Relaxed structures from a DFT study of interstitial Mo in GaSb (F-43m)

They can include metastable forms and reference structures, such as a clean host or a free molecule. Learned potentials proposed many of the starting structures, and made any amorphous part.

A periodic cell (Ga27MoSb27, charge +2, net moment 2 μB), relaxed in DD-RSH-CAM with forces of up to 0.11 eV/Å left:
55
Lattice="9.157 0 -9.157 0 9.157 -9.157 9.157 9.157 0" pbc="T T T"
Ga 12.19 12.192 -18.3
Ga 15.277 15.28 -18.302
Sb 10.673 10.67 -16.798
Sb 13.754 13.705 -16.751
Sb 16.789 16.797 -16.789
Ga 9.16 6.132 -15.283
Ga 12.195 9.172 -15.274
Ga 9.173 12.192 -15.28
Sb 16.794 13.708 -13.757
Sb 10.699 7.625 -13.737
Sb 7.635 10.712 -13.727
Sb 13.735 10.73 -13.738
Sb 10.719 13.71 -13.72
Mo 13.734 13.744 -13.736
Sb 13.729 16.88 -13.741
Ga 9.131 9.126 -12.254
Ga 6.095 6.161 -12.221
Ga 15.278 9.171 -12.197
Ga 9.167 15.281 -12.194
Ga 12.122 12.126 -12.097
Sb 10.694 4.574 -10.689
Sb 7.637 7.621 -10.674
Sb 13.742 7.622 -10.696
Sb 4.586 10.711 -10.68
Sb 16.797 10.671 -10.673
Sb 7.63 13.741 -10.684
Sb 13.71 13.703 -10.682
Sb 10.681 16.796 -10.681
Sb 10.616 10.593 -10.632
Ga 6.131 3.028 -9.156
Ga 3.033 6.13 -9.156
Ga 9.146 6.057 -9.169
Ga 6.058 9.127 -9.181
Ga 9.156 12.231 -9.159
Ga 9.157 18.299 -9.157
Ga 12.252 9.135 -9.146
Sb 10.645 7.637 -7.674
Sb 7.683 10.593 -7.699
Sb 7.627 4.575 -7.62
Sb 4.575 7.625 -7.614
Sb 13.724 10.704 -7.632
Sb 10.683 13.738 -7.633
Ga 6.227 12.128 -6.185
Ga 6.144 0.043 -6.14
Ga 3.057 3.072 -6.101
Ga 6.103 6.096 -6.1
Ga 12.196 6.214 -6.119
Ga 9.173 9.135 -6.067
Sb 4.578 4.588 -4.579
Sb 7.621 7.622 -4.577
Sb 10.681 10.704 -4.591
Ga 6.101 3.073 -3.056
Ga 3.058 6.096 -3.055
Ga 3.014 0.044 -3.014
Ga 0 3.027 -3.026

A periodic cell (Ga27MoSb27, charge +1, net moment 1 μB), relaxed in DD-RSH-CAM:
55
Lattice="9.157 0 -9.157 0 9.157 -9.157 9.157 9.157 0" pbc="T T T"
Ga 12.206 12.216 -18.299
Sb 10.684 10.7 -16.788
Sb 13.799 13.712 -16.785
Sb 16.797 16.815 -16.794
Ga 12.21 9.195 -15.26
Ga 9.169 12.212 -15.267
Ga 12.225 15.283 -15.242
Sb 10.699 7.627 -13.752
Sb 16.788 13.717 -13.787
Sb 7.637 10.703 -13.732
Sb 13.739 10.771 -13.74
Sb 10.677 13.718 -13.681
Mo 13.734 13.777 -13.737
Sb 13.734 16.873 -13.737
Ga 9.127 9.112 -12.249
Ga 15.264 9.195 -12.209
Ga 18.302 12.209 -12.204
Ga 9.157 15.284 -12.173
Ga 15.236 15.279 -12.227
Ga 12.102 12.162 -12.104
Sb 10.689 4.574 -10.691
Sb 7.618 7.595 -10.694
Sb 13.754 7.625 -10.701
Sb 4.58 10.705 -10.678
Sb 16.791 10.696 -10.68
Sb 7.639 13.729 -10.674
Sb 13.679 13.713 -10.676
Sb 10.675 16.815 -10.674
Sb 10.637 10.569 -10.64
Ga 9.16 0.023 -9.153
Ga 9.152 6.074 -9.162
Ga 6.065 9.115 -9.186
Ga 9.162 12.189 -9.16
Ga 15.268 12.209 -9.166
Ga 6.141 15.282 -9.154
Ga 12.174 15.282 -9.155
Ga 12.249 9.111 -9.132
Sb 7.686 10.565 -7.685
Sb 7.624 4.575 -7.624
Sb 4.561 7.628 -7.615
Sb 10.69 7.589 -7.631
Sb 13.73 10.7 -7.638
Sb 10.674 13.728 -7.639
Ga 6.225 12.152 -6.212
Ga 6.133 0.035 -6.132
Ga 3.053 3.062 -6.105
Ga 6.1 6.099 -6.102
Ga 9.189 9.107 -6.069
Ga 9.155 15.28 -6.137
Sb 4.578 4.58 -4.579
Sb 7.614 7.627 -4.564
Sb 10.675 10.701 -4.585
Ga 6.105 3.063 -3.052
Ga 3.056 6.1 -3.056
Ga 3.023 0.036 -3.025

A periodic cell (Ga27MoSb27, charge -1, net moment 1 μB), relaxed in DD-RSH-CAM:
55
Lattice="9.157 0 -9.157 0 9.157 -9.157 9.157 9.157 0" pbc="T T T"
Ga 12.254 12.306 -18.164
Ga 15.189 15.234 -18.158
Sb 10.684 10.733 -16.726
Sb 16.746 16.847 -16.746
Sb 13.977 13.52 -16.512
Ga 12.26 9.284 -15.153
Ga 9.171 12.262 -15.205
Ga 18.157 15.237 -15.188
Ga 12.218 15.267 -15.125
Sb 16.517 13.522 -13.969
Sb 13.936 10.967 -13.934
Sb 10.666 7.635 -13.773
Sb 7.606 10.736 -13.714
Mo 13.627 13.738 -13.659
Sb 13.65 16.949 -13.661
Sb 10.568 13.834 -13.599
Ga 9.12 9.131 -12.254
Ga 15.159 9.285 -12.26
Ga 12.159 6.146 -12.157
Ga 12.16 12.257 -12.156
Ga 18.163 12.301 -12.246
Ga 15.094 15.25 -12.234
Sb 7.604 7.505 -10.8
Sb 10.746 10.612 -10.755
Sb 10.671 4.534 -10.671
Sb 13.776 7.634 -10.668
Sb 16.728 10.728 -10.677
Sb 4.566 10.766 -10.605
Sb 7.583 13.782 -10.599
Sb 13.603 13.825 -10.559
Sb 10.626 16.903 -10.608
Ga 6.066 9.032 -9.284
Ga 9.302 12.246 -9.291
Ga 9.14 6.072 -9.158
Ga 15.207 12.255 -9.16
Ga 9.097 0.107 -9.089
Ga 12.255 9.136 -9.132
Ga 2.952 6.218 -9.045
Sb 8.072 10.254 -8.056
Sb 7.6 4.585 -7.598
Sb 10.786 7.509 -7.634
Sb 4.554 7.705 -7.57
Sb 13.706 10.735 -7.604
Sb 10.605 13.781 -7.569
Ga 6.562 11.677 -6.564
Ga 6.067 0.052 -6.069
Ga 3.022 3.102 -6.072
Ga 6.093 6.139 -6.082
Ga 9.307 9.024 -6.058
Sb 10.612 10.764 -4.553
Sb 4.551 4.633 -4.539
Sb 7.584 7.707 -4.548
Ga 2.977 0.139 -2.963
Ga 6.089 3.1 -3.014
Ga 9.06 6.226 -2.937

A periodic cell (Ga27MoSb27, charge +4), relaxed in DD-RSH-CAM with forces of up to 0.12 eV/Å left:
55
Lattice="9.157 0 -9.157 0 9.157 -9.157 9.157 9.157 0" pbc="T T T"
Ga 12.188 12.167 -18.287
Sb 10.669 10.64 -16.8
Sb 13.754 13.693 -16.766
Sb 16.802 16.774 -16.772
Ga 6.167 9.179 -15.278
Ga 12.188 9.161 -15.277
Ga 9.175 12.166 -15.282
Sb 10.708 7.616 -13.712
Sb 7.637 10.702 -13.71
Sb 13.742 10.668 -13.73
Sb 10.677 13.712 -13.726
Mo 13.731 13.661 -13.744
Sb 16.845 13.703 -13.737
Sb 13.741 16.862 -13.724
Ga 12.222 6.104 -12.192
Ga 9.131 9.134 -12.247
Ga 15.298 9.163 -12.176
Ga 15.253 15.286 -12.239
Ga 12.141 12.177 -12.128
Sb 10.712 4.556 -10.678
Sb 7.647 7.595 -10.655
Sb 13.75 7.609 -10.679
Sb 16.817 10.644 -10.654
Sb 4.591 10.696 -10.688
Sb 7.634 13.717 -10.682
Sb 13.736 13.689 -10.655
Sb 10.69 16.775 -10.669
Sb 10.638 10.575 -10.621
Ga 9.157 6.039 -9.156
Ga 6.049 9.133 -9.184
Ga 6.156 3.006 -9.146
Ga 3.042 6.125 -9.148
Ga 12.289 9.151 -9.121
Ga 9.172 12.259 -9.146
Ga 6.141 15.278 -9.136
Ga 9.161 18.269 -9.147
Sb 10.661 7.613 -7.671
Sb 7.684 10.575 -7.693
Sb 7.63 4.557 -7.605
Sb 4.586 7.612 -7.609
Sb 13.747 10.691 -7.598
Sb 10.71 13.713 -7.613
Ga 3.087 3.073 -6.076
Ga 0.034 6.135 -6.122
Ga 6.116 6.106 -6.096
Ga 12.222 6.188 -6.076
Ga 6.227 12.169 -6.137
Ga 9.197 9.15 -6.046
Sb 4.592 4.596 -4.566
Sb 7.631 7.62 -4.58
Sb 10.703 10.699 -4.579
Ga 6.098 3.075 -3.053
Ga 3.013 0.024 -3.003
Ga 0.016 3.007 -3.002
Ga 9.159 6.138 -3.02

A periodic cell (Ga27MoSb27, charge +4, net moment 2 μB), relaxed in DD-RSH-CAM:
55
Lattice="9.157 0 -9.157 0 9.157 -9.157 9.157 9.157 0" pbc="T T T"
Sb 10.673 10.646 -16.796
Sb 13.748 13.703 -16.762
Sb 16.806 16.777 -16.778
Ga 6.15 9.163 -15.277
Ga 9.169 12.172 -15.283
Sb 10.71 7.607 -13.721
Sb 7.63 10.689 -13.721
Sb 13.744 10.688 -13.729
Sb 10.709 13.709 -13.725
Mo 13.741 13.675 -13.731
Sb 16.789 13.706 -13.728
Sb 13.746 16.78 -13.725
Ga 9.156 9.146 -12.259
Ga 3.031 9.164 -12.17
Ga 9.162 15.293 -12.17
Ga 6.193 6.2 -12.119
Ga 12.106 12.116 -12.084
Sb 10.709 4.558 -10.686
Sb 13.749 7.606 -10.686
Sb 16.818 10.648 -10.655
Sb 4.588 10.686 -10.687
Sb 7.633 13.72 -10.682
Sb 13.742 13.701 -10.684
Sb 10.69 16.778 -10.668
Sb 7.702 7.667 -10.608
Sb 10.627 10.586 -10.61
Ga 6.049 9.147 -9.158
Ga 6.151 3.01 -9.143
Ga 9.166 6.029 -9.147
Ga 3.034 6.128 -9.144
Ga 12.283 9.15 -9.137
Ga 3.03 12.169 -9.144
Ga 9.169 12.251 -9.147
Ga 6.148 15.288 -9.146
Ga 9.167 18.282 -9.147
Sb 10.63 7.667 -7.689
Sb 7.703 10.587 -7.691
Sb 7.627 4.558 -7.606
Sb 4.587 7.604 -7.606
Sb 13.748 10.684 -7.605
Sb 10.704 13.716 -7.611
Ga 12.145 6.212 -6.174
Ga 6.239 12.116 -6.202
Ga 3.079 3.064 -6.081
Ga 0.021 6.131 -6.122
Ga 6.109 6.097 -6.088
Ga 3.031 9.155 -6.126
Ga 9.179 9.15 -6.04
Sb 4.591 4.572 -4.567
Sb 7.626 7.61 -4.573
Sb 10.706 10.686 -4.572
Ga 6.104 3.065 -3.051
Ga 0.015 3.013 -3.007
Ga 3.072 6.097 -3.045
Ga 6.147 9.157 -3.01

A periodic cell (Ga27MoSb27, charge -2), relaxed in DD-RSH-CAM with forces of up to 0.11 eV/Å left:
55
Lattice="9.157 0 -9.157 0 9.157 -9.157 9.157 9.157 0" pbc="T T T"
Ga 12.244 12.289 -18.145
Ga 15.151 15.212 -18.128
Sb 10.675 10.711 -16.715
Sb 16.727 16.834 -16.733
Sb 13.997 13.454 -16.491
Ga 9.176 12.271 -15.206
Ga 12.242 15.248 -15.155
Ga 18.135 15.222 -15.165
Ga 12.263 9.301 -15.11
Sb 16.511 13.457 -13.999
Sb 13.936 11.023 -13.932
Sb 10.655 7.621 -13.772
Sb 7.607 10.744 -13.709
Mo 13.675 13.732 -13.703
Sb 13.645 16.934 -13.659
Sb 10.577 13.863 -13.615
Ga 9.131 9.136 -12.25
Ga 15.097 9.288 -12.27
Ga 15.131 15.23 -12.266
Ga 12.175 12.293 -12.17
Ga 18.144 12.28 -12.24
Ga 12.147 6.148 -12.138
Sb 7.618 7.494 -10.814
Sb 10.754 10.644 -10.761
Sb 10.668 4.515 -10.67
Sb 16.707 10.703 -10.683
Sb 13.777 7.62 -10.644
Sb 4.576 10.772 -10.594
Sb 7.571 13.809 -10.59
Sb 13.624 13.854 -10.57
Sb 10.617 16.929 -10.598
Ga 6.075 9.021 -9.295
Ga 9.298 12.277 -9.286
Ga 9.146 6.064 -9.163
Ga 15.21 12.259 -9.17
Ga 9.071 0.1 -9.076
Ga 12.25 9.14 -9.137
Ga 2.951 6.233 -9.047
Sb 8.121 10.224 -8.107
Sb 7.597 4.592 -7.598
Sb 10.799 7.501 -7.64
Sb 4.542 7.734 -7.566
Sb 13.702 10.745 -7.601
Sb 10.606 13.802 -7.555
Ga 6.575 11.579 -6.59
Ga 6.06 0.054 -6.062
Ga 3.02 3.116 -6.064
Ga 6.099 6.169 -6.082
Ga 9.311 9.015 -6.066
Sb 10.605 10.766 -4.558
Sb 4.553 4.655 -4.535
Sb 7.581 7.741 -4.532
Ga 2.975 0.148 -2.959
Ga 6.09 3.117 -3.007
Ga 9.057 6.244 -2.936

A periodic cell (Ga27MoSb27, charge +4, net moment 4 μB), relaxed in DD-RSH-CAM:
55
Lattice="9.157 0 -9.157 0 9.157 -9.157 9.157 9.157 0" pbc="T T T"
Sb 10.667 10.665 -16.804
Sb 13.739 13.714 -16.774
Sb 16.798 16.794 -16.794
Ga 12.18 9.17 -15.29
Sb 10.7 7.62 -13.73
Sb 7.623 10.698 -13.729
Sb 13.733 10.704 -13.737
Sb 10.699 13.72 -13.732
Mo 13.737 13.698 -13.74
Sb 16.779 13.72 -13.741
Sb 13.736 16.796 -13.739
Ga 9.143 9.152 -12.266
Ga 15.293 9.169 -12.18
Ga 6.176 6.211 -12.129
Ga 12.091 12.125 -12.094
Sb 10.696 4.571 -10.697
Sb 13.74 7.619 -10.698
Sb 4.579 10.694 -10.696
Sb 16.805 10.665 -10.668
Sb 7.624 13.729 -10.689
Sb 13.725 13.711 -10.695
Sb 10.679 16.792 -10.68
Sb 7.689 7.672 -10.62
Sb 10.617 10.591 -10.619
Ga 6.138 3.024 -9.155
Ga 12.179 3.024 -9.158
Ga 9.155 6.037 -9.159
Ga 3.021 6.14 -9.153
Ga 15.294 6.141 -9.156
Ga 6.039 9.153 -9.169
Ga 9.157 12.254 -9.156
Ga 9.16 18.302 -9.159
Ga 12.271 9.154 -9.147
Sb 10.62 7.671 -7.699
Sb 7.689 10.593 -7.699
Sb 7.618 4.57 -7.617
Sb 4.575 7.617 -7.616
Sb 13.734 10.692 -7.621
Sb 10.689 13.726 -7.623
Ga 12.135 6.221 -6.182
Ga 6.229 12.13 -6.214
Ga 6.143 0.02 -6.134
Ga 9.159 3.028 -6.133
Ga 3.065 3.071 -6.096
Ga 0.011 6.147 -6.134
Ga 6.098 6.104 -6.099
Ga 9.168 9.156 -6.053
Sb 4.579 4.58 -4.578
Sb 7.616 7.621 -4.584
Sb 10.692 10.695 -4.588
Ga 6.095 3.072 -3.06
Ga 3.061 6.105 -3.056
Ga 3.02 0.019 -3.025
Ga 0.005 3.025 -3.021
Ga 9.149 6.146 -3.021

A periodic cell (Ga27MoSb27, charge +2, net moment 4 μB), relaxed in DD-RSH-CAM with forces of up to 0.19 eV/Å left:
55
Lattice="9.157 0 -9.157 0 9.157 -9.157 9.157 9.157 0" pbc="T T T"
Ga 12.191 12.215 -18.283
Ga 15.3 15.282 -18.287
Sb 10.692 10.668 -16.786
Sb 16.773 16.845 -16.783
Sb 13.763 13.722 -16.744
Ga 9.207 12.218 -15.28
Ga 18.272 15.283 -15.304
Sb 16.723 13.728 -13.764
Sb 10.659 7.582 -13.736
Sb 13.732 10.548 -13.74
Sb 7.663 10.751 -13.722
Mo 13.731 13.548 -13.74
Sb 10.748 13.726 -13.708
Sb 13.74 16.976 -13.732
Ga 9.132 9.133 -12.261
Ga 6.088 6.251 -12.215
Ga 18.266 12.219 -12.192
Ga 9.198 15.284 -12.168
Ga 12.135 12.034 -12.119
Sb 10.677 4.568 -10.686
Sb 7.656 7.647 -10.653
Sb 13.734 7.586 -10.672
Sb 4.596 10.748 -10.663
Sb 16.775 10.671 -10.689
Sb 7.647 13.75 -10.675
Sb 13.708 13.727 -10.729
Sb 10.697 16.845 -10.69
Sb 10.621 10.576 -10.62
Ga 9.155 0.015 -9.159
Ga 9.159 6.069 -9.155
Ga 6.048 9.134 -9.178
Ga 9.157 12.222 -9.158
Ga 15.281 12.217 -9.188
Ga 12.171 15.282 -9.185
Ga 12.267 9.133 -9.133
Sb 10.663 7.643 -7.658
Sb 7.696 10.575 -7.695
Sb 13.719 10.749 -7.652
Sb 7.638 4.568 -7.629
Sb 4.579 7.584 -7.644
Sb 10.666 13.751 -7.642
Ga 6.184 12.033 -6.191
Ga 6.141 0.123 -6.135
Ga 3.044 3.094 -6.107
Ga 6.112 6.082 -6.107
Ga 12.234 6.253 -6.093
Ga 3.009 9.08 -6.143
Ga 9.186 9.131 -6.053
Sb 4.578 4.591 -4.579
Sb 7.652 7.584 -4.579
Sb 10.652 10.751 -4.592
Ga 6.113 3.094 -3.051
Ga 3.046 6.082 -3.05
Ga 3.017 0.123 -3.021
Ga 6.144 9.085 -3.018

A periodic cell (Ga27MoSb27, net moment 2 μB), relaxed in DD-RSH-CAM:
55
Lattice="9.157 0 -9.157 0 9.157 -9.157 9.157 9.157 0" pbc="T T T"
Ga 12.215 12.233 -18.277
Sb 10.698 10.694 -16.775
Sb 13.815 13.711 -16.769
Sb 16.789 16.835 -16.79
Ga 9.187 12.221 -15.261
Ga 18.284 15.269 -15.289
Ga 12.227 9.18 -15.238
Ga 12.285 15.29 -15.173
Sb 10.682 7.617 -13.759
Sb 16.76 13.703 -13.803
Sb 7.65 10.72 -13.73
Sb 13.749 10.757 -13.744
Sb 10.681 13.719 -13.674
Mo 13.736 13.668 -13.738
Sb 13.735 16.967 -13.727
Ga 15.164 15.278 -12.281
Ga 12.204 6.105 -12.205
Ga 9.116 9.1 -12.244
Ga 15.25 9.179 -12.229
Ga 18.277 12.227 -12.213
Ga 9.173 15.28 -12.172
Ga 12.11 12.148 -12.102
Sb 10.684 4.568 -10.687
Sb 7.59 7.558 -10.729
Sb 13.76 7.62 -10.691
Sb 10.648 10.561 -10.65
Sb 4.583 10.726 -10.661
Sb 16.777 10.692 -10.693
Sb 7.649 13.741 -10.667
Sb 13.675 13.721 -10.667
Sb 10.681 16.836 -10.676
Ga 9.159 0.039 -9.152
Ga 9.154 6.091 -9.161
Ga 6.068 9.094 -9.206
Ga 9.168 12.176 -9.169
Ga 15.263 12.218 -9.178
Ga 12.169 15.277 -9.159
Ga 12.246 9.1 -9.123
Ga 6.139 15.274 -9.14
Sb 7.696 10.54 -7.701
Sb 7.63 4.569 -7.627
Sb 4.557 7.624 -7.624
Sb 10.726 7.556 -7.603
Sb 13.725 10.719 -7.649
Sb 10.657 13.739 -7.642
Ga 6.232 12.102 -6.234
Ga 6.13 0.082 -6.132
Ga 3.044 3.075 -6.109
Ga 6.109 6.104 -6.109
Ga 9.208 9.092 -6.076
Sb 4.578 4.589 -4.579
Sb 7.63 7.621 -4.562
Sb 10.656 10.724 -4.587
Ga 3.018 0.089 -3.021
Ga 6.112 3.075 -3.046

A periodic cell (Ga27MoSb27), relaxed in DD-RSH-CAM:
55
Lattice="9.157 0 -9.157 0 9.157 -9.157 9.157 9.157 0" pbc="T T T"
Ga 12.223 12.215 -18.293
Sb 10.687 10.698 -16.783
Sb 13.791 13.734 -16.789
Sb 16.791 16.824 -16.791
Ga 12.204 9.167 -15.267
Ga 9.181 12.217 -15.246
Ga 12.221 15.272 -15.249
Sb 10.684 7.619 -13.753
Sb 16.782 13.736 -13.78
Sb 7.635 10.694 -13.734
Sb 13.751 10.678 -13.746
Sb 10.673 13.755 -13.684
Mo 13.725 13.795 -13.724
Sb 13.729 16.835 -13.731
Ga 9.142 9.126 -12.236
Ga 15.273 9.167 -12.201
Ga 12.181 12.18 -12.177
Ga 18.29 12.212 -12.221
Ga 9.16 15.282 -12.17
Ga 15.235 15.266 -12.217
Sb 10.687 4.564 -10.689
Sb 7.619 7.598 -10.701
Sb 13.754 7.619 -10.688
Sb 10.675 10.625 -10.682
Sb 4.583 10.694 -10.678
Sb 16.788 10.693 -10.68
Sb 7.642 13.731 -10.671
Sb 13.686 13.747 -10.661
Sb 10.681 16.824 -10.678
Ga 9.162 0.024 -9.153
Ga 9.154 6.076 -9.161
Ga 6.084 9.123 -9.177
Ga 9.167 12.179 -9.168
Ga 15.251 12.209 -9.172
Ga 12.168 15.278 -9.153
Ga 12.235 9.126 -9.149
Ga 6.14 15.275 -9.146
Sb 7.661 10.616 -7.664
Sb 7.627 4.564 -7.625
Sb 4.564 7.623 -7.627
Sb 10.695 7.597 -7.63
Sb 13.729 10.692 -7.636
Sb 10.665 13.728 -7.638
Ga 6.156 12.156 -6.152
Ga 6.109 0.019 -6.11
Ga 3.049 3.061 -6.107
Ga 6.106 6.102 -6.106
Ga 9.177 9.121 -6.088
Ga 9.141 15.272 -6.135
Sb 4.579 4.579 -4.579
Sb 7.628 7.623 -4.566
Sb 10.673 10.695 -4.586
Ga 3.051 6.102 -3.052
Ga 3.041 0.027 -3.044
Ga 6.109 3.061 -3.049

A periodic cell (Ga27MoSb27, charge +1, net moment 1 μB), relaxed in DD-RSH-CAM with forces of up to 0.18 eV/Å left:
55
Lattice="9.157 0 -9.157 0 9.157 -9.157 9.157 9.157 0" pbc="T T T"
Ga 12.2 12.214 -18.273
Ga 15.272 15.266 -18.277
Sb 10.691 10.664 -16.785
Sb 16.774 16.826 -16.782
Sb 13.761 13.702 -16.721
Ga 9.208 12.214 -15.27
Ga 18.291 15.283 -15.289
Sb 16.78 13.71 -13.778
Sb 10.676 7.604 -13.738
Sb 7.662 10.744 -13.722
Sb 13.732 10.655 -13.739
Mo 13.732 13.646 -13.739
Sb 10.766 13.7 -13.713
Sb 13.739 17.02 -13.73
Ga 15.17 15.323 -12.297
Ga 9.109 9.106 -12.247
Ga 18.282 12.205 -12.19
Ga 9.209 15.267 -12.2
Ga 12.148 12.071 -12.085
Sb 10.683 4.563 -10.68
Sb 7.593 7.579 -10.713
Sb 13.743 7.604 -10.676
Sb 4.594 10.743 -10.658
Sb 16.778 10.662 -10.69
Sb 13.691 13.712 -10.682
Sb 7.646 13.762 -10.677
Sb 10.693 16.827 -10.69
Sb 10.61 10.573 -10.634
Ga 9.155 0.002 -9.157
Ga 9.142 6.078 -9.173
Ga 6.061 9.108 -9.198
Ga 9.152 12.213 -9.161
Ga 15.282 12.207 -9.182
Ga 12.182 15.282 -9.169
Ga 12.246 9.126 -9.134
Sb 7.678 10.574 -7.702
Sb 13.718 10.737 -7.656
Sb 7.64 4.563 -7.626
Sb 4.574 7.606 -7.629
Sb 10.675 7.608 -7.648
Sb 10.664 13.749 -7.643
Ga 6.222 12.074 -6.171
Ga 6.147 0.121 -6.146
Ga 3.045 3.089 -6.108
Ga 6.116 6.09 -6.108
Ga 12.27 6.257 -6.054
Ga 3.041 9.127 -6.109
Ga 9.186 9.123 -6.077
Sb 4.578 4.593 -4.58
Sb 7.649 7.6 -4.574
Sb 10.653 10.735 -4.595
Ga 6.113 9.124 -3.053
Ga 3.009 0.121 -3.011
Ga 6.113 3.092 -3.048
Ga 3.047 6.091 -3.044

A periodic cell (Ga27MoSb27, charge +2, net moment 4 μB), relaxed in HSE06 with forces of up to 0.11 eV/Å left:
55
Lattice="9.157 0 -9.157 0 9.157 -9.157 9.157 9.157 0" pbc="T T T"
Ga 12.189 12.21 -18.286
Ga 15.305 15.288 -18.293
Sb 10.691 10.664 -16.787
Sb 13.767 13.725 -16.757
Sb 16.776 16.847 -16.785
Ga 9.202 12.211 -15.28
Ga 18.278 15.287 -15.308
Sb 16.736 13.729 -13.766
Sb 10.659 7.587 -13.734
Sb 13.733 10.542 -13.739
Sb 7.66 10.744 -13.721
Mo 13.731 13.564 -13.74
Sb 10.734 13.728 -13.705
Sb 13.74 16.97 -13.732
Ga 9.136 9.136 -12.258
Ga 6.089 6.246 -12.214
Ga 18.271 12.211 -12.191
Ga 9.192 15.289 -12.163
Ga 12.145 12.04 -12.129
Sb 10.677 4.571 -10.686
Sb 7.652 7.646 -10.657
Sb 13.73 7.59 -10.671
Sb 4.597 10.743 -10.663
Sb 16.777 10.666 -10.689
Sb 7.648 13.742 -10.673
Sb 13.705 13.729 -10.717
Sb 10.694 16.848 -10.687
Sb 10.634 10.59 -10.633
Ga 9.155 0.015 -9.159
Ga 9.159 6.066 -9.156
Ga 6.051 9.137 -9.175
Ga 9.158 12.215 -9.157
Ga 15.283 12.211 -9.185
Ga 12.166 15.287 -9.179
Ga 12.264 9.136 -9.136
Sb 10.667 7.641 -7.654
Sb 7.682 10.59 -7.682
Sb 13.718 10.744 -7.651
Sb 7.637 4.571 -7.628
Sb 4.582 7.589 -7.645
Sb 10.665 13.743 -7.643
Ga 6.174 12.039 -6.181
Ga 6.14 0.118 -6.136
Ga 3.044 3.09 -6.107
Ga 6.112 6.086 -6.106
Ga 12.233 6.248 -6.095
Ga 3.009 9.079 -6.143
Ga 9.182 9.134 -6.056
Sb 4.578 4.589 -4.579
Sb 7.654 7.589 -4.583
Sb 10.655 10.744 -4.593
Ga 6.113 3.09 -3.05
Ga 3.046 6.086 -3.051
Ga 3.019 0.117 -3.021
Ga 6.145 9.082 -3.017
